First-principles data

Crystal; Space group; Case; Functional; Volume [Å³/atom]; lab value
PbP2O6; C2/m; -; HSEsol; 14.6; PbP2O6 (P21/c): volume = 13.91 Å³/atom (diffraction)
Hg4Zn3Se2Te5; R3m; -; Stillinger-Weber (force field); 29.6; -
NbMoVCrC2; P4mm; -; MACE-MPA-0 (machine-learned potential); 11.6; -
T′-La2CuO4; I4/mmm; +1% biaxial strain in the (110) plane; HISS; 14.4; unstrained La2CuO4 (Cmce): volume = 13.63 Å³/atom (diffraction)